Simulation summary

With HSE06, we obtain for the (010) surface of CoAuC2Se2 in Pc (5.6 Å film) an ionization potential of 5.00 eV.
Calculations on a 2D form of SnSiS2Se2 in Pm (2-layer stack) with optB88-vdW (remark: doubtful) yield an ionization potential of 5.80 eV.
With PBE, we obtain for CuPt-type InGaP2 (11-20) (thickness t = 6.0 Å) an ionization potential of 5.30 eV.
Calculations on Bi3SbS2Te4 (010) in Cm (thickness t = 4.2 Å) with BLYP yield an ionization potential of 4.28 eV.
Calculations on a sheet of H2P2ZrO6 in P-3m1 (2 layers) with PBE+D3(BJ) yield an ionization potential of 6.54 eV.
With revPBE+D3(BJ), we obtain for a sheet of In6Te2Se3S in Cm (1 layer) an ionization potential of 5.71 eV.
Calculations on a 2D form of orthorhombic germanium monosulfide (layer number N = 1) with vdW-DF-cx yield an ionization potential of 5.07 eV. As measured, GeS (orthorhombic (GeS-type, Pnma)) has an ionisation energy of 5.7 eV (photoemission).
With PBE, we obtain for the (11-20) surface of InAlN2 in P3m1 (6.6 Å film) an ionization potential of 5.44 eV.
With vdW-DF2, we obtain for tantalum pentoxide (010) in Cmmm (thickness t = 19.7 Å) an ionization potential of 5.69 eV.
Calculations on a (11-20) slab of SrCd2Sb2 (thickness ≈ 9 Å, P substituted for the outermost Sb) with HSE06 yield an ionization potential of 3.94 eV.
Calculations on a 2D form of epsilon-indium monoselenide in P-6m2 (3-layer stack) with PBE+D3(BJ) yield an ionization potential of 5.49 eV.
With r²SCAN, we obtain for the (11-20) surface of Pb4SnS2Te3 in R-3m (4.4 Å film) an ionization potential of 4.91 eV.
With PBE, we obtain for the (11-20) surface of AlBNP in P3m1 (6.3 Å film) an ionization potential of 5.30 eV.
With LDA, we obtain for a 2D form of SnGeSb4Se8 in Cm (layer number N = 1) (remark: doubtful) an ionization potential of 5.02 eV.
With r²SCAN, we obtain for InGaN2 (11-20) in R3m (thickness t = 8.5 Å) an ionization potential of 5.43 eV.
Calculations on GeSiO4 (100) in Cmmm (thickness t = 12.3 Å) with PBE yield an ionization potential of 8.01 eV.